Calculated properties

PBE+D3(BJ) predicts that GeSSe in P3m1 (-1.5% uniaxial strain along [0001]) has a c44 of 12.36 GPa and a Poisson's ratio (Hill) of 0.274.
PET-OMat-S (machine-learned potential) gives ScGaAl2N4 in I-4 a c44 of 110.7 GPa, a Poisson's ratio (Hill) of 0.295, a speed of sound (longitudinal, polycrystalline) of 8.325 km s⁻¹, a shear sound speed (polycrystalline) of 4.493 km s⁻¹ and a Debye characteristic temperature from elastic data of 654.4 K.
Experiment gives NaBr (Fm-3m) at ambient pressure a C44 of 10.15 GPa (single crystal, 298 K), a longitudinal speed of sound of 3.284 km/s (298 K) and a Debye temperature of 225 K (from elastic constants at 4.2 K). Experiment gives NaBr (cubic, Fm-3m) at ambient pressure a Poisson's ratio of 0.26 (polycrystal, 293 K). Experiment gives NaBr (rock salt, Fm-3m) at ambient pressure a transverse speed of sound of 1.928 km/s (298 K, Hill average of single-crystal elastic constants, ultrasonic pulse). DFT (PBEsol) gives B1 NaBr (at 6 GPa) a c44 of 9.97 GPa, a Poisson's ratio (Hill) of 0.324, a speed of sound (longitudinal, polycrystalline) of 4.307 km s⁻¹, a shear sound speed (polycrystalline) of 2.198 km s⁻¹ and a Debye characteristic temperature from elastic data of 263.0 K.
PET-MAD-S 1.6 (machine-learned potential) gives Al4P3As in R3m a c44 of 39.98 GPa, a Poisson's ratio (Hill) of 0.253, a theoretical Vickers hardness (Hv, empirical model) of 6.853 GPa, a speed of sound (longitudinal, polycrystalline) of 7.110 km s⁻¹, a shear sound speed (polycrystalline) of 4.090 km s⁻¹ and a Debye characteristic temperature from elastic data of 489.4 K.
PET-OMAD-S (machine-learned potential) gives TiAlN2 in P-4m2 a c44 of 102.9 GPa, a Poisson's ratio (Hill) of 0.320, a speed of sound (longitudinal, polycrystalline) of 8.914 km s⁻¹, a shear sound speed (polycrystalline) of 4.586 km s⁻¹ and a Debye characteristic temperature from elastic data of 682.2 K.
Experiment gives CaMoO4 (I41/a) a C44 of 36.9 GPa (single crystal, 293 K), a Poisson's ratio of 0.29, a longitudinal speed of sound of 5.601 km/s (tetragonal, single crystal, 298 K, Hill average of single-crystal constants, adiabatic, ultrasonic pulse), a transverse speed of sound of 3.06 km/s (293 K, Hill average from single-crystal elastic constants) and a Debye temperature of 432.8 K (298 K, from elastic constants, Hill average from single-crystal elastic constants, ultrasonic pulse). PET-OMAD-S (machine-learned potential) predicts that scheelite-type CaMoO4 has a c44 of 33.10 GPa, a Poisson's ratio (Hill) of 0.310, a speed of sound (longitudinal, polycrystalline) of 5.435 km s⁻¹, a shear sound speed (polycrystalline) of 2.851 km s⁻¹ and a Debye characteristic temperature from elastic data of 406.3 K.
Experimentally, Be2B (Fm-3m) has a longitudinal speed of sound of 12.7 km/s (ceramic, contains BeO and BeB2 impurities, some porosity) and a transverse speed of sound of 8 km/s (ceramic, contains BeO and BeB2 impurities, some porosity). DFT (PBEsol) predicts that antifluorite Be2B has a c44 of 133.1 GPa, a Poisson's ratio (Hill) of 0.194, a speed of sound (longitudinal, polycrystalline) of 12.19 km s⁻¹, a shear sound speed (polycrystalline) of 7.507 km s⁻¹ and a Debye characteristic temperature from elastic data of 1240 K.
In the lab, unstrained YS (Fm-3m) shows a C44 of 30 GPa and a Debye temperature of 358 K (single crystal, calorimetric, low-temperature specific heat). In the lab, unstrained YS (NaCl type, Fm-3m) shows a Poisson's ratio of 0.284 (polycrystal), a longitudinal speed of sound of 5794 m/s, or 5.794 km/s (polycrystal) and a transverse speed of sound of 3181 m/s, or 3.181 km/s (polycrystal). DFT (PBE) gives YS in Fm-3m (on the lattice of YSe) a c44 of 18.77 GPa, a Poisson's ratio (Hill) of 0.265, a speed of sound (longitudinal, polycrystalline) of 4.613 km s⁻¹, a shear sound speed (polycrystalline) of 2.608 km s⁻¹ and a Debye characteristic temperature from elastic data of 299.4 K.
When unstrained AuGa2 (CaF2 type, Fm-3m) is measured, the Debye temperature is 192 K (calorimetric, from 1.4-4.2 K heat capacity, low-temperature calorimetry). RPBE gives AuGa2 in Fm-3m (on the lattice of PtGa2) a c44 of 23.56 GPa, a Poisson's ratio (Hill) of 0.425, a speed of sound (longitudinal, polycrystalline) of 3.570 km s⁻¹, a shear sound speed (polycrystalline) of 1.288 km s⁻¹ and a Debye characteristic temperature from elastic data of 164.6 K.
Experiment gives PdTe (P63/mmc) a Debye temperature of 213 K (NiAs-type hexagonal, single crystal, calorimetric, low-temperature specific heat). PET-OMAD-S (machine-learned potential) predicts that kotulskite (PdTe) in P6_3/mmc has a c44 of 24.52 GPa, a Poisson's ratio (Hill) of 0.397, a speed of sound (longitudinal, polycrystalline) of 3.917 km s⁻¹, a shear sound speed (polycrystalline) of 1.617 km s⁻¹ and a Debye characteristic temperature from elastic data of 197.1 K.
Measurements on Au (Fm-3m) find a C44 of 42 GPa (fcc), a plasma energy of 8.7 eV, a Poisson's ratio of 0.42 (hard drawn), a longitudinal speed of sound of 3240 m/s (293 K, hard drawn) and a transverse speed of sound of 1190 m/s (fcc). r2SCAN meta-GGA predicts that Au in Fm-3m has a c44 of 26.17 GPa, an intraband plasma frequency ωp (isotropic average) of 9.143 eV, a product of resistivity and electron mean free path, averaged over directions of 8.507 10⁻¹⁶ Ω m², a Poisson's ratio (Hill) of 0.443, a speed of sound (longitudinal, polycrystalline) of 3.097 km s⁻¹ and a shear sound speed (polycrystalline) of 0.993 km s⁻¹.
MACE-MPA-0 (machine-learned potential) gives NiAs-type PdSb a c44 of 35.22 GPa, a Poisson's ratio (Hill) of 0.373, a speed of sound (longitudinal, polycrystalline) of 3.920 km s⁻¹, a shear sound speed (polycrystalline) of 1.763 km s⁻¹ and a Debye characteristic temperature from elastic data of 214.1 K.
DFT (PBEsol) gives Heusler ScPd2Sn a c44 of 68.15 GPa and a Poisson's ratio (Hill) of 0.385.
EAM (force field) gives TiAg2Al in P4mm a c44 of 35.76 GPa, a Poisson's ratio (Hill) of 0.366, a speed of sound (longitudinal, polycrystalline) of 4.168 km s⁻¹, a shear sound speed (polycrystalline) of 1.915 km s⁻¹ and a Debye characteristic temperature from elastic data of 248.4 K.
DFT (PBEsol) predicts that NbVSi in P3m1 has a c44 of 64.12 GPa, an intraband plasma frequency ωp (isotropic average) of 5.141 eV, an intraband plasma energy for polarisation parallel to the basal plane of 5.230 eV, an unscreened plasma frequency along c of 4.958 eV, a product of resistivity and electron mean free path, averaged over directions of 10.17 10⁻¹⁶ Ω m² and a resistivity–mean free path product in the basal plane of 9.755 10⁻¹⁶ Ω m².
PET-OMAD-S (machine-learned potential) predicts that NiCuAl2 in P4/mmm has a c44 of 98.20 GPa, a Poisson's ratio (Hill) of 0.342, a speed of sound (longitudinal, polycrystalline) of 5.808 km s⁻¹, a shear sound speed (polycrystalline) of 2.845 km s⁻¹ and a Debye characteristic temperature from elastic data of 412.5 K.